First-principles data

HSE06 predicts that Ni3Sn [P63/mmc] has a near-Fermi-level density of states (DOS, window half-width ≈ 0.2 eV) of 0.309 states/eV per atom.
HSE06+D3 gives C14H12N2O4 [P-1] (-1.6% biaxial strain in the (001) plane) a volume per atom of 9.4 Å^3/atom. When unstrained C14H12N2O4 (P-1) is measured, the volume is 9.58 Å³/atom (150 K, diffraction).
HSE06 predicts that CoFe [Pmma] (remark: not the ground state) has a near-Fermi-level density of states (DOS, window half-width ≈ 0.2 eV) of 0.389 states/eV per atom, a spin polarization ratio near the Fermi energy of -52.02 % and a largest single-site spin moment (m_max) of 2.987 Bohr magnetons. In the lab, Fe0.5Co0.5 (B2, Pm-3m) shows an ordered moment of 3 μB (for Fe, ordered alloy, approximate value, polarised neutron diffraction).
HLE17 gives MgCd₄S₃Te₂ [R3m, no. 160] (+3% strain applied along the [0001] axis) a theoretical direct band gap of 0.844 eV.
PBEsol gives bismuth indate [Pnma, no. 62] a K0 of 147 GPa.
PBEsol gives molybdenum thallium chloride (MoTlCl₆) [Fm-3m, no. 225] a volume per atom of 39.7 Å^3/atom.
PBEsol predicts that the Sr-Pt-Au-Sn compound Sr₂Pt₃AuSn₄ [P-4m2, no. 115] (remark: doubtful) has a near-Fermi-level density of states (DOS, window half-width ≈ 0.2 eV) of 0.406 states/eV per atom.
r2SCAN predicts that CsRb3Pd2H8 [P-4] (at 2 GPa) has an electron effective mass m* of 1.00 m_0.
HSE06+D3 gives Bi₅SbS₄Te₅ [P3m1, no. 156] (biaxially strained by +1% in the (0001) plane) a lattice parameter a of 4.234 Å, a cell length c of 29.72 Å, a density of 6.958 g/cm³, a mean nearest-neighbour (NN) spacing of 2.924 Å, a minimum first-shell coordination distance d_min of Te of 2.965 Å and a distance from Te to its farthest first-shell neighbor of 3.241 Å.
rVV10 predicts that C2H12In2N2 [P21/c] has an electron effective mass m* of 0.95 m_0.
PBEsol gives RbLaSe2 [R-3m] an electron effective mass m* of 0.60 m_0.
HSE06 predicts that Zr₄Ir₄Si₃Ge [Pm, no. 6] has an enthalpy of formation of -1.24 eV atom⁻¹.
HSE06+BSE predicts that calcium pyroniobate [C2/m, no. 12] has a binding energy of the lowest zero-momentum exciton of 1.790 eV, a photon energy of the first optically allowed exciton resonance of 4.196 eV and a BSE refractive index at 589 nm of 1.932. When Ca2Nb2O7 (phase not stated) is measured, the refractive index is 2.17 (single crystal, greatest principal value).
LDA gives IrPd3 [Pm-3m] an enthalpy of formation of 0.13 eV atom⁻¹.
PET-OMat-S (machine-learned potential) predicts that RuPd8 [I4/mmm] (remark: without LO-TO splitting) has a top zone-centre optical mode of 191 cm-1.
PBEsol gives Ta2Mo5 [C2/m] a volume per atom of 15.9 Å^3/atom.
PBEsol gives Au8SF6 [R-3] an enthalpy of formation of -0.37 eV atom⁻¹.
LDA gives C₂H₁₈CdN₂O₁₂S₂ [P-1, no. 2] (remark: doubtful) an orientationally averaged effective hole mass (harmonic average) of 3.841 m_0.
PBEsol gives zinc-blende CdSe [F-43m] a theoretical bandgap energy of 0.47 eV. Experimentally, it has a band gap of 1.7 eV (sphalerite, 300 K, direct).
r2SCAN gives the Fe-Mn-Al compound Fe₄MnAl₂ [R-3m, no. 166] (under an applied pressure of 2 GPa) a near-Fermi-level density of states (DOS, window half-width ≈ 0.2 eV) of 0.468 states/eV per atom, a spin polarization ratio near the Fermi energy of -20.38 % and a largest single-site spin moment (m_max) of 3.012 Bohr magnetons.
PET-MAD-S 1.6 (machine-learned potential) gives hollandite titania [I4/m, no. 87] a volume per atom of 12.8 Å^3/atom. Experimentally, TiO2 (P42/mnm) has a volume of 10.40 Å³/atom (diffraction).
HSE06+D3 gives AlSeCl [Pmmn] (at 1 GPa) a lattice parameter a of 3.455 Å, a lattice constant b of 5.116 Å, a cell length c of 7.159 Å, a density of 3.712 g/cm³, a mean nearest-neighbour (NN) spacing of 2.391 Å and a minimum first-shell coordination distance d_min of Cl of 2.349 Å. Experiment gives AlSeCl (monoclinic, P21/m) at ambient pressure a density of 2.43 g/cm³.
LDA gives BaPbTaNbO6 [F-43m] a volume per atom of 13.1 Å^3/atom.
PBEsol predicts that scandium indium sulfide (ScIn₃S₆) [R-3, no. 148] has an enthalpy of formation of -0.91 eV atom⁻¹.
r2SCAN gives Ag₂HgSiSeTe₃ [Cm, no. 8] an enthalpy of formation of -0.18 eV atom⁻¹.
r2SCAN gives the Pd-Hg compound PdHg₆ [R-3m, no. 166] a near-Fermi-level density of states (DOS, window half-width ≈ 0.2 eV) of 0.320 states/eV per atom.
r2SCAN predicts that the Ta-Cu compound TaCu [P4/mmm, no. 123] has a theoretical bandgap energy of 0.00 eV.
PBEsol predicts that hafnium titanium chromium carbide (HfTi₂CrC₄) [C2/m, no. 12] has a lowest ω_opt(Γ) (< 0 if imaginary) of 161.7 cm-1.
PBEsol predicts that ordered Sn₀.₆Si₀.₄ [R3m, no. 160] (+1.6% strain applied along the [11-20] axis) has an E(ε) − E(0) of 1.877 meV per atom and a uniaxial stress (tension positive) of 1.314 GPa.
LDA predicts that lead rhenium fluoride (PbReF₆) [R-3, no. 148] has a largest single-site spin moment (m_max) of 2.426 Bohr magnetons.
TASK gives Ca₃YNP₂ [Immm, no. 71] a theoretical bandgap energy of 1.56 eV.
PBEsol predicts that lutetium vanadium oxide (LuVO₃) [Pnma, no. 62] (under an applied pressure of 5 GPa) has a theoretical bandgap energy of 0.00 eV.